First-principles data

At the DFT-HSE06 level, Pt2 Ta1 [Immm] shows a formation energy per atom of -0.9 eV per atom. According to DFT-HSE06, Mo1 S6 V2 [R-3] (uniaxial strain ∥ [11-20]: +2.4%) has a near-Fermi-level density of states (DOS, window half-width ≈ 0.2 eV) of 0.472 states/eV per atom. According to DFT-PBEsol, ullmannite-type IrSbS (remark: without LO-TO splitting) has a top zone-centre optical mode of 356 1/cm. At the rigid-ion Morse (force field) level, Ba4 Ge3 O10 [I4/mmm] shows a cell volume per atom of 13 Å³/atom. According to HSE03, Sc1 Sn4 Y2 Zr1 [Cm] has a cell volume per atom of 25 Å³/atom. According to optPBE-vdW, MgLaGe2 [P4/mmm] has an incompressibility of 57 GPa. At the DFT-r2SCAN level, Al3 As3 Bi2 In2 [R3m] (in the In2Al3As3Sb2 lattice) shows a near-Fermi-level density of states (DOS, window half-width ≈ 0.2 eV) of 0.082 states/eV per atom. According to PET-MAD-S 1.6 (machine-learned potential), Al1 Rb1 Si1 [P-6m2] (in the CsAlSi lattice) (remark: without LO-TO splitting) has a top zone-centre optical mode of 432 1/cm. According to DFT-PBEsol, C1 Hf1 N1 Zr1 [Pmn21] has an electron-phonon resistivity at 300 K of 20 uOhm cm. At the DFT-PBEsol level, Mo1 Ru2 W1 [Cmmm] shows an incompressibility of 316 GPa. According to MACE-MPA-0 (machine-learned potential), Li1 Na1 O4 Si1 Sr1 [I-4] has a Hill-averaged shear modulus GH of 42.25 GPa, a Hill-averaged Young's modulus of 108.2 GPa, a maximum zone-centre vibrational frequency of the computational cell of 835.3 1/cm, a ΔE_mix vs. I-42m Li2SrSiO4 and I-42m Na2SrSiO4 of -12.40 meV atom⁻¹, a ν_VRH of 0.280 and a speed of sound (longitudinal, polycrystalline) of 6.297 km/s. According to HSE06+D3(BJ), Li1 Te2 Y1 [R3m] has a calculated VBM–CBM gap of 2.2 eV. According to SCAN+rVV10, Hg3 Mg1 S2 Te2 [Amm2] has a cell volume per atom of 29 Å³/atom. According to PET-OMAD-S (machine-learned potential), As5 Ga6 Sb1 [Cm] has a Hill-averaged shear modulus GH of 29.89 GPa, a Hill-averaged Young's modulus of 76.18 GPa, a maximum zone-centre vibrational frequency of the computational cell of 257.7 1/cm, a ΔE_mix vs. R-3m GaSb and R-3m GaAs of 7.713 meV atom⁻¹, a ν_VRH of 0.274 and a Vickers hardness predicted by an empirical model of 4.514 GPa. According to SevenNet-0 (machine-learned potential), Mg2 Se4 Te1 Zn3 [Imm2] has a cell volume per atom of 26 Å³/atom. According to DD-PBE0, Al1 In1 N2 [P3m1] (+0.5% (11-20) biaxial strain) has a calculated VBM–CBM gap of 2.0 eV. As measured, Al0.5In0.5N (alloy, wurtzite, P63mc) has an optical gap of 2.56 eV (film, sputtered on sapphire, degenerate n-type 10^20-10^21 cm-3, Burstein-Moss shifted). According to DFT-r2SCAN, alpha-Ti [P63/mmc] has a cell volume per atom of 17 Å³/atom. Experimentally, it has a volume of 17.64 Å³/atom (diffraction). According to vdW-DF-C09, Al2 Ru1 [Fm-3m] has a lowest q = 0 optical phonon frequency ν_opt (minus sign if imaginary) of 263.9 1/cm. At the B3LYP+SOC level, thortveitite-type Sc2Ge2O7 [C2/m] shows a calculated VBM–CBM gap of 6.6 eV. According to SOGGA, SnCuGe [F-43m] (remark: without LO-TO splitting) has a top zone-centre optical mode of 159 1/cm. At the HSEsol level, Ir1 Pt1 [Pmmn] shows a near-Fermi-level density of states (DOS, window half-width ≈ 0.2 eV) of 0.712 states/eV per atom and an average Fermi velocity of 6.088 10⁵ m/s. According to MS-B86bl, Ag1 Cu2 Mo1 [P4/mmm] (remark: doubtful: it includes the strain energy of another functional's geometry) has a formation energy per atom of 0.2 eV per atom. At the PET-OMAD-S (machine-learned potential) level, Al5 As6 In1 [P-31m] shows a speed of sound (shear waves, polycrystal) of 2.098 km/s and a θD from the mean sound velocity of 264.5 K. At the AM05 level, Bi2 Na1 O6 Ta1 [R3] (+3% (10-10) biaxial strain) shows an energy relative to the unstrained structure of 7.549 meV atom⁻¹ and a ⟨σ∥⟩ (tension positive) of 2.611 GPa. At the RPA@r²SCAN level, C1 N2 Zn1 [R-3m] shows a formation energy per atom of 0.0 eV per atom. At the DFT (LDA) level, CaIn2PbI6 [R3] shows a formation energy per atom of -1.2 eV per atom. At the DFT-PBEsol level, Ag2 Ca1 Se2 [P-3m1] shows an orientationally averaged effective hole mass (harmonic average) of 0.197 m0, a Hill-averaged shear modulus GH of 24.24 GPa, a Hill-averaged Young's modulus of 64.20 GPa, an elastic modulus C11 of 96.37 GPa and an elastic modulus C12 of 48.04 GPa. According to DFT-HSE06, Mg1 S2 Zn1 [R-3m] has a calculated VBM–CBM gap of 2.9 eV. According to BEEF-vdW, Ge1 La2 Sn1 [Pm] has a near-Fermi-level density of states (DOS, window half-width ≈ 0.4 eV) of 0.831 states/eV per atom. At the DFT-HSE06 level, Ti1 V3 [Cmmm] shows a near-Fermi-level density of states (DOS, window half-width ≈ 0.4 eV) of 1.131 states/eV per atom. At the DFT (LDA) level, Ba2SrS3 [Immm] shows a formation energy per atom of -2.2 eV per atom. At the DFT-r2SCAN level, C1 Si1 Sn2 [P3m1] (uniaxial strain ∥ [0001]: +1%) shows a unit-cell parameter a of 3.881 Å, a cell parameter along the c axis of 6.609 Å, a density of 5.345 g cm⁻³, a mean nearest-neighbour distance of 2.320 Å, a shortest C–neighbor distance in the first coordination shell of 2.223 Å and a first-shell C bond distance (max.) of 2.333 Å.